Calculated properties

Within HSEsol, Be4SeS3 [P-43m] is found to have a computed smallest direct gap of 3.408 eV.
ordered MoS1.25Se0.75 [Cm] was studied in HSE06@PBE, where its computed smallest direct gap equals 1.766 eV.
Within GW (G0W0@PBE), Ga2InP2As [Imm2] (+2.4% [100] uniaxial strain) is found to have a computed smallest direct gap of 1.468 eV.
Within HSE06@PBE, AlGa2N3 [P3m1] (under an applied pressure of 3 GPa) is found to have a computed smallest direct gap of 3.808 eV. As measured, AlGa2N3 (alloy, P63mc) has a band gap of 4.09 eV (film, photoluminescence peak).
Within B3LYP, CrVRbO6 [Imma] (under an applied pressure of 6 GPa) is found to have a computed smallest direct gap of 2.278 eV.
Within MS2, GeTiO3 [R-3] (-3% biaxial (0001) strain at constant perpendicular cell length) is found to have a computed smallest direct gap of 1.780 eV.
Within B3LYP, ordered AlP0.5As0.5 [R3m] (using the Ga2PAs cell parameters) is found to have a computed smallest direct gap of 3.582 eV.
Within GW (G0W0@PBEsol), BaSn3O4 [Cm] is found to have a computed smallest direct gap of 1.245 eV.
Within LAK, Hf2InSc2N5 [R-3m] (+2% [11-20] uniaxial strain) is found to have a computed smallest direct gap of 1.061 eV.
Within r²SCAN+D3(BJ), ZnMg6O7 [C2/m] is found to have a computed smallest direct gap of 4.870 eV.
Within PBE0@PBE, rutile germanium dioxide (shear strain of +2.25% between the [100] and [001] directions) is found to have a computed smallest direct gap of 4.174 eV. Experiment gives unstrained GeO2 (rutile, P42/mnm) a band gap of 4.68 eV (10 K, optical absorption).
Within PBEsol, ordered Na0.4Li0.6F [I4/mmm] is found to have a computed smallest direct gap of 6.879 eV.
Within LDA, ordered MoS0.5Se1.5 [P3m1] is found to have a computed smallest direct gap of 1.196 eV.
Within HSE06, Cd2SSe [P-6m2] (+1.2% biaxial strain in the (0001) plane) is found to have a computed smallest direct gap of 0.651 eV.
Within HSE06, Pb2ZrTiO6 (PZT 50/50) [P4mm] is found to have a computed smallest direct gap of 3.449 eV.
ordered AlP0.75As0.25 [Amm2] (using the Ga4P3As cell parameters) was studied in r²SCAN, where its computed smallest direct gap equals 1.771 eV.
Within HSE06@PBE, SrCaHfSnO6 [F-43m] is found to have a computed smallest direct gap of 5.624 eV.
ordered Hf0.5Ti0.5O2 [P2_1/m] (+3.6% [010] uniaxial strain) was studied in rev-vdW-DF2, where its computed smallest direct gap equals 2.925 eV.
CsAuCuBr3 [Ama2] (on the lattice of CsAuCuI3) was studied in HSE06+D3(BJ), where its computed smallest direct gap equals 2.235 eV.
Within PBE, GaInHgTe4 [I-4] (+1.5% equibiaxial strain in (001)) is found to have a computed smallest direct gap of 0.599 eV.
Within GFN1-xTB (tight binding), Ge2Si [I-4m2] (-1% equibiaxial strain in (110)) is found to have a computed smallest direct gap of 0.325 eV.
wolframite-type scandium tantalate (-4.5% equibiaxial strain in (001)) was studied in HSE06, where its computed smallest direct gap equals 5.686 eV.
Within r²SCAN, CaZnF4 [I41/a] is found to have a computed smallest direct gap of 5.768 eV.
Ag2P2S3Te3 [Cm] was studied in PBE+D3(BJ), where its computed smallest direct gap equals 0.244 eV.